Q: What does DFT-HSE06 give for a neutral As vacancy (next to 2 Ga and 2 In) in In2Ga3PAs4 [Cm] (30-atom cell)?
A: The computed widest gap near the Fermi level is 0.456 eV, the computed gap between filled and empty levels is 0.189 eV, the net spin moment of the cell is 1 μB and the largest spin moment on one atom is 0.196 μB.

Q: What does DFT (LDA) give for a neutral lithium interstitial defect in Na$_2$HOBr [P2$_1$/m, monoclinic] (supercell of 30 atoms)?
A: The computed widest gap near the Fermi level is 3.183 eV and the computed gap between filled and empty levels is 0.000 eV.

Task: estimate the DFT-HSE06 result for yttrium on the strontium site in double perovskite Sr$_2$AlTaO$_6$ (12.5% Y substitution).
Answer: computed widest gap near the Fermi level 5.293 eV and computed gap between filled and empty levels 0.000 eV

Task: estimate the M06-SX result for tin on the silicon site in ZnSiO$_3$ [Ibam, orthorhombic] (12.5% Sn substitution).
Answer: computed widest gap near the Fermi level 5.208 eV and computed gap between filled and empty levels 5.208 eV

Q: What does DFT-HSE06 give for Mo substituting for Nb in LiSc2NbO6 [R3] (1 in 4)?
A: The computed widest gap near the Fermi level is 2.795 eV, the computed gap between filled and empty levels is 1.813 eV and the net spin moment of the cell is 1 μB.

Q: What does DFT-HSE06 give for antimony on the zinc site (site 4 of 4) in HgZn$_2$Te$_3$ [Pm, monoclinic] (1 in every 8 substituted) (remark: doubtful)?
A: The computed widest gap near the Fermi level is 0.387 eV.

Task: estimate the OFR2 result for phosphorus on the nitrogen site (next to 1 Al, 2 Ga and 1 In) in InGa$_5$Al$_2$N$_8$ [C222, orthorhombic] (1 in every 16 substituted).
Answer: computed widest gap near the Fermi level 1.170 eV and computed gap between filled and empty levels 1.170 eV

Q: What does DFT-HSE06 give for Bi substituting for Ag (site 1 of 2) in Ag3AsS4 [Pmn21] (1 in 12)?
A: The computed widest gap near the Fermi level is 1.861 eV and the computed gap between filled and empty levels is 1.861 eV.

Task: estimate the DFT-HSE06 result for a neutral vacant bromine site (site 2 of 2) in Sc$_7$NiBr$_{12}$ [R$\bar{3}$, rhombohedral] (supercell of 40 atoms).
Answer: computed widest gap near the Fermi level 0.998 eV, computed gap between filled and empty levels 0.998 eV, net spin moment of the cell 3 μB and largest spin moment on one atom 0.744 μB

Task: estimate the DFT (LDA) result for germanium on the phosphorus site (site 1 of 3) in AlB$_4$P$_3$As$_2$ [R3m, rhombohedral] (1 in every 12 substituted).
Answer: computed widest gap near the Fermi level 0.330 eV and computed gap between filled and empty levels 0.000 eV

Task: estimate the DFT-r2SCAN result for a neutral Li vacancy in Li3TaO4 [I-43m] (32-atom cell).
Answer: computed widest gap near the Fermi level 4.653 eV and computed gap between filled and empty levels 0.000 eV
Experiment gives undoped Li3TaO4 (alloy, Fm-3m) a band gap of 4.65 eV.

Task: estimate the DFT-HSE06 result for Cu$_2$In$_2$SiS$_6$ [Cc, monoclinic].
Answer: computed widest gap near the Fermi level 1.702 eV and computed gap between filled and empty levels 1.702 eV

Q: What does DFT-PBEsol give for a neutral Cl vacancy in ReOCl4 [I4] (30-atom cell) (remark: doubtful)?
A: The computed widest gap near the Fermi level is 0.682 eV.

Task: estimate the DFT-HSE06 result for BeCd$_4$S$_5$ [I$\bar{4}$, tetragonal].
Answer: computed widest gap near the Fermi level 2.616 eV and computed gap between filled and empty levels 2.616 eV

Task: estimate the TM result for a neutral hydrogen interstitial defect in BaSrAl$_4$O$_8$ [Imm2, orthorhombic] (supercell of 28 atoms).
Answer: computed widest gap near the Fermi level 3.561 eV and computed gap between filled and empty levels 0.000 eV

Task: estimate the DFT-r2SCAN result for Mg$_3$Cd$_3$S$_4$Te$_2$ [Pm, monoclinic].
Answer: computed widest gap near the Fermi level 1.463 eV and computed gap between filled and empty levels 1.463 eV

Task: estimate the DFT-r2SCAN result for Al$_7$P$_2$As$_3$Sb$_2$ [R3m, rhombohedral].
Answer: computed widest gap near the Fermi level 0.633 eV and computed gap between filled and empty levels 0.633 eV

Q: What does DFT-HSE06 give for KBe$_4$As$_3$ [P4/mmm, tetragonal]?
A: The computed widest gap near the Fermi level is 1.046 eV and the computed gap between filled and empty levels is 1.046 eV.

Q: What does DFT-HSE06 give for Sr substituting for K in K2CoS2 [Ibam] (1 in 12) (remark: not the ground state)?
A: The computed widest gap near the Fermi level is 1.531 eV, the computed gap between filled and empty levels is 1.531 eV, the net spin moment of the cell is 17 μB and the largest spin moment on one atom is 2.582 μB.

Q: What does B1WC give for P substituting for O (site 3 of 3) in K2LiBO3 [P1] (1 in 18)?
A: The computed widest gap near the Fermi level is 2.135 eV, the computed gap between filled and empty levels is 2.125 eV, the net spin moment of the cell is 1 μB and the largest spin moment on one atom is 0.334 μB.

Q: What does DFT-r2SCAN give for bismuth on the strontium site in rock-salt SrO [Fm$\bar{3}$m, cubic] (1 in every 16 substituted)?
A: The computed widest gap near the Fermi level is 3.376 eV and the computed gap between filled and empty levels is 0.000 eV.
In the lab, undoped SrO (Fm-3m) shows a band gap of 5.7 eV.

Task: estimate the DFT-HSE06 result for scandium on the strontium site in cubic perovskite SrSiO$_3$ (1 in every 8 substituted) (remark: doubtful: the moment doesn't fit the electron count, so bands are partly filled on this k-mesh).
Answer: computed widest gap near the Fermi level 4.609 eV, computed gap between filled and empty levels 0.000 eV, net spin moment of the cell 0.750 μB and largest spin moment on one atom 0.627 μB

Q: What does rVV10 give for sulfur on the oxygen site in RbLiO [Pnma, orthorhombic] (1 in every 8 substituted)?
A: The computed widest gap near the Fermi level is 2.114 eV and the computed gap between filled and empty levels is 2.114 eV.

Q: What does DFT-HSE06 give for BaN$_3$Cl [P2$_1$/m, monoclinic]?
A: The computed widest gap near the Fermi level is 5.413 eV and the computed gap between filled and empty levels is 5.413 eV.

Q: What does r²SCAN0 give for Sr2ZrGeO6 [Fm-3m]?
A: The computed widest gap near the Fermi level is 7.097 eV and the computed gap between filled and empty levels is 7.097 eV.

Task: estimate the DFT-HSE06 result for neutral arsenic on the indium site (next to 1 As and 3 P) in In$_2$GaP$_2$As [Cm, monoclinic] (supercell of 36 atoms).
Answer: computed widest gap near the Fermi level 0.635 eV and computed gap between filled and empty levels 0.635 eV

Task: estimate the DFT-HSE06 result for tin on the iodine site (site 1 of 2) in RbAuI$_4$O$_{12}$ [C2, monoclinic] (1 in every 8 substituted).
Answer: computed widest gap near the Fermi level 1.426 eV and computed gap between filled and empty levels 0.000 eV
Experimentally, undoped RbAuI4O12 (C2) has a band gap of 2.5 eV.

Task: estimate the GW (G0W0@r²SCAN) result for FeGa3 [P42/mnm].
Answer: computed widest gap near the Fermi level 0.404 eV and computed gap between filled and empty levels 0.404 eV

Q: What does DFT-HSE06 give for a neutral vacant chlorine site (site 1 of 2) in KNa$_2$YCl$_6$ [R3, rhombohedral] (supercell of 30 atoms)?
A: The computed widest gap near the Fermi level is 4.535 eV, the computed gap between filled and empty levels is 1.058 eV, the net spin moment of the cell is 1 μB and the largest spin moment on one atom is 0.138 μB.

Task: estimate the HSE06+D3(BJ) result for ordered GaSe$_{0.25}$S$_{0.75}$ [P$\bar{6}$m2, hexagonal].
Answer: computed widest gap near the Fermi level 2.192 eV and computed gap between filled and empty levels 2.192 eV

Q: What does DD-r²SCANH give for copper on the scandium site in wolframite-type ScTaO$_4$ (1 in every 4 substituted)?
A: The computed widest gap near the Fermi level is 3.010 eV, the computed gap between filled and empty levels is 2.894 eV, the net spin moment of the cell is 2 μB and the largest spin moment on one atom is 1.186 μB.

Task: estimate the DFT-HSE06 result for a neutral vacant aluminum site in Al$_2$SSe$_2$ [I4$_1$md, tetragonal] (supercell of 30 atoms).
Answer: computed widest gap near the Fermi level 2.331 eV and computed gap between filled and empty levels 0.000 eV